PBEsol run on YGe3 (yttrium germanide) [Cmcm], (010) biaxial strain, ε = +0.8% finished: average volume per atom = 20.2 Å³/atom
PET-OMAD-S (machine-learned potential) run on In3AlAs4 [P3m1], +0.75% biaxial strain in the (0001) plane finished: average volume per atom = 27.1 Å³/atom
HSE06 run on P4Te3 [R-3m] (remark: doubtful: it relaxed to a cell whose proportions differ from the given one's by over 8%) finished: average volume per atom = 22.8 Å³/atom
PBEsol run on ordered ZnS0.5Se0.5 [I41/amd], pressurized to 2 GPa finished: average volume per atom = 16.7 Å³/atom
SCAN run on intermetallic YNiHgSn2 [I-4m2] finished: average volume per atom = 22.0 Å³/atom
PBEsol run on intermetallic NbMoRu [P4/nmm] finished: average volume per atom = 15.6 Å³/atom
r²SCAN+rVV10 run on V [Im-3m] finished: average volume per atom = 13.2 Å³/atom [expt.: volume = 13.94 Å³/atom (diffraction)]
r²SCAN run on BaCa2I2Br4 [C2] finished: average volume per atom = 39.6 Å³/atom
r²SCAN+D3(BJ) run on intermetallic Hf3Pd2Zn [P4mm] finished: average volume per atom = 17.7 Å³/atom
PET-OMat-S (machine-learned potential) run on wurtzite BP [P63mc] finished: average volume per atom = 11.8 Å³/atom [expt.: BP (F-43m): volume = 11.68 Å³/atom (diffraction)]
PBEsol run on MnCo5Sb [P4/mmm] finished: average volume per atom = 12.1 Å³/atom
r²SCAN run on ZrMoP (zirconium molybdenum phosphide) [P-62m] finished: average volume per atom = 16.0 Å³/atom
LDA run on BeCdSSe [Pmm2] finished: average volume per atom = 19.8 Å³/atom
r²SCAN run on CsPbSb (cesium lead antimonide) [P63mc] finished: average volume per atom = 43.8 Å³/atom
SevenNet-l3i5 (machine-learned potential) run on CuAgZnSnS4 [I-4] finished: average volume per atom = 22.0 Å³/atom
PBEsol run on ordered Sc0.5Ga0.5N [R-3m] finished: average volume per atom = 10.3 Å³/atom
PBEsol run on AgCuAl2S4 [I-4] finished: average volume per atom = 19.3 Å³/atom
HISS run on Cs2TiF4Cl2 [C2/m], pressurized to 1 GPa finished: average volume per atom = 22.8 Å³/atom
HSE06 run on AgMn2InTe4 (silver manganese indium telluride) [I-42m], (001) biaxial strain, ε = -0.75% finished: average volume per atom = 33.1 Å³/atom
r²SCAN run on Au2SnSb (gold tin antimonide) [R-3m] finished: average volume per atom = 23.1 Å³/atom
rev-vdW-DF2 run on BaCu2GeSe4 [I222], (001) biaxial strain, ε = +0.75% finished: average volume per atom = 26.7 Å³/atom
PBEsol run on HgPb3S2Se2 [Pmm2] finished: average volume per atom = 25.6 Å³/atom
HSE06 run on intermetallic Au3AgBi2 [I4/mmm] finished: average volume per atom = 24.1 Å³/atom
HSE06 run on Pt5Ga [P2/m] finished: average volume per atom = 15.0 Å³/atom